[GGA-PBEsol] SiWO4 (Cmmm): volume = 9.3 Å3/atom
[WC] CuPt-ordered In2AsSb: volume = 32.0 Å3/atom
[r2SCAN+D3(BJ)] Sr4SeS3 (Pm-3m): volume = 28.0 Å3/atom
[PET-MAD-S 1.6 (machine-learned potential)] InBGaAl2P5 (R3m): volume = 19.6 Å3/atom
[MACE-MPA-0 (machine-learned potential)] α-cristobalite-like CO2 (P41212): volume = 8.0 Å3/atom; vs expt.: CO2 (Pa-3): volume = 14.82 Å³/atom (150 K, diffraction)
[LDA] Mg3Sc (P63/mmc): volume = 21.5 Å3/atom
[GGA-PBEsol] indium vanadate (I4_1/a): volume = 10.9 Å3/atom; vs expt.: InVO4 (Cmcm): volume = 13.53 Å³/atom (diffraction)
[PET-OMAD-S (machine-learned potential)] MgCd2Te3 (Imm2): volume = 33.9 Å3/atom
[r²SCAN] Y2Sc3AlIn2N8 (Pmm2): volume = 12.2 Å3/atom
[rigid-ion Morse (force field)] rock-salt nickel oxide (remark: not the ground state): volume = 9.2 Å3/atom; vs expt.: volume = 9.11 Å³/atom (diffraction)
[GGA-PBE] SiS2O6 (P2_1/c): volume = 12.7 Å3/atom
[GGA-PBEsol] baddeleyite-type TiO2 (P21/c): volume = 9.6 Å3/atom; vs expt.: volume = 8.68 Å³/atom (diffraction)
[SevenNet-l3i5 (machine-learned potential)] MgZnF4 (Cmmm): volume = 11.8 Å3/atom
[GGA-PBEsol] Sc2InAlO6 (Cm): volume = 12.4 Å3/atom
[PET-MAD-S 1.6 (machine-learned potential)] sodium phosphide (Immm): volume = 20.5 Å3/atom; vs expt.: Na3P (P63/mmc): volume = 23.32 Å³/atom (165 K, diffraction)
[MACE-MPA-0 (machine-learned potential)] chalcopyrite MgSnAs2: volume = 28.4 Å3/atom
[PET-OMat-S (machine-learned potential)] CrMoN2 (P6_3/mmc): volume = 9.1 Å3/atom
[PET-OMat-S (machine-learned potential)] cubic boron arsenide: volume = 14.0 Å3/atom; vs expt.: volume = 13.63 Å³/atom (diffraction)
[PET-MAD-S 1.6 (machine-learned potential)] zinc-blende cadmium telluride: volume = 35.2 Å3/atom; vs expt.: volume = 34.01 Å³/atom (diffraction)
[r²SCAN] AgInTe2 (I-42d): volume = 34.1 Å3/atom; vs expt.: volume = 33.02 Å³/atom (diffraction)
[r2SCAN+D3(BJ)] Nb2MoWS4Se4 (Pm): volume = 20.0 Å3/atom
[GGA-PBEsol] Ga2Al2PAs3 (Amm2): volume = 22.2 Å3/atom
[GGA-PBEsol] brizziite (sodium antimonate): volume = 13.3 Å3/atom; vs expt.: volume = 12.92 Å³/atom (diffraction)
[GGA-PBE] BaSrTiNbO6 (Pmmm): volume = 13.2 Å3/atom
[PET-OMAD-S (machine-learned potential)] zinc-blende gallium phosphide (F-43m): volume = 20.1 Å3/atom; vs expt.: volume = 20.24 Å³/atom (diffraction)
[r²SCAN] TaSi2C2Sn (P3m1): volume = 14.3 Å3/atom
[GGA-PBE] NiCu (P-6m2): volume = 11.5 Å3/atom
[GGA-PBEsol] SnGe2Si5 (Cm): volume = 22.3 Å3/atom
[PET-MAD-S 1.6 (machine-learned potential)] ε-Cu3Sn (Pmmn): volume = 14.0 Å3/atom; vs expt.: volume = 14.05 Å³/atom (diffraction)
[rigid-ion Morse (force field)] Sn2SiGeO8 (Pm): volume = 10.4 Å3/atom
[RPBE] KIn2Ga (F-43m): volume = 29.6 Å3/atom
[GGA-PBEsol] RbNaBeF4 (P6_3): volume = 16.3 Å3/atom